| Formula | Symmetry | Case | Functional | Mean atomic volume [Å^3/atom] | experiment |
|---|---|---|---|---|---|
| monoclinic TaSe₃ | P2₁/m | - | optB86b-vdW | 22.0 | - |
| cubic Co₃Al₃Si₄ | Im3̄m | - | r2SCAN meta-GGA | 13.0 | - |
| tetragonal MgZn₂InO₄ | I4̄2m | - | r2SCAN meta-GGA | 13.1 | - |
| trigonal CuAu₂Zn₃ | P3̄m1 | - | r2SCAN meta-GGA | 14.7 | - |
| trigonal CaInTe₂ | P3̄m1 | - | vdW-DF-cx | 30.8 | - |
| CsIO3 | R3m | - | r2SCAN meta-GGA | 20.6 | volume 20.37 Å³/atom (296 K, diffraction) |
| tetragonal FeSbO₄ | I4₁md | - | r2SCAN+U | 11.1 | - |
| Na2PdP2 | Cmcm | no spin | r2SCAN+rVV10 | 21.2 | - |
| orthorhombic CaSeO₃ | Pnma | - | r2SCAN+rVV10 | 14.2 | - |
| monoclinic Ti₅O₉ | C2/m | - | DFT (PBEsol) | 10.8 | Ti5O9 (P-1): volume 10.61 Å³/atom (diffraction) |
| monoclinic LuTiTaO₆ | P2₁/c | - | HSE06 hybrid DFT | 11.5 | - |
| tetragonal NdPt₂B₂C | I4/mmm | - | r2SCAN meta-GGA | 13.2 | - |
| trigonal TiNiSb₂ | P3̄m1 | - | DFT (PBEsol) | 18.8 | - |
| orthorhombic Sr₂AgHgCdV₃O₁₂ | Ibca | - | r2SCAN meta-GGA | 13.9 | - |
| trigonal KLaCu₂B₂Se₆ | P3̄ | - | HSE06 hybrid DFT | 28.3 | - |
| tetragonal ordered Mg₀.₅Zn₀.₅Te | I4̄2d | - | r2SCAN meta-GGA | 31.1 | - |
| orthorhombic MgSn₂O₃ | Pnma | - | r2SCAN meta-GGA | 15.7 | - |
| rutile HfO₂ | - | - | r2SCANh | 12.5 | HfO2 (P21/c): volume 11.53 Å³/atom (diffraction) |
| monoclinic Sc₃O₂S₂ | C2/m | - | r2SCAN meta-GGA | 15.9 | - |
| hexagonal DyCuCd | P6̄2m | - | r2SCAN meta-GGA | 20.4 | - |
| orthorhombic GdYH₂O₂ | Pmc2₁ | - | r2SCAN meta-GGA | 12.8 | - |
| Zn4CoS5 | I-4 | - | r2SCAN meta-GGA | 19.4 | - |
| trigonal ZnRe₂O₈ | P3̄m1 | - | optB86b-vdW | 16.0 | - |
| monoclinic YWN₃ | C2/c | - | HSE06 hybrid DFT | 15.2 | - |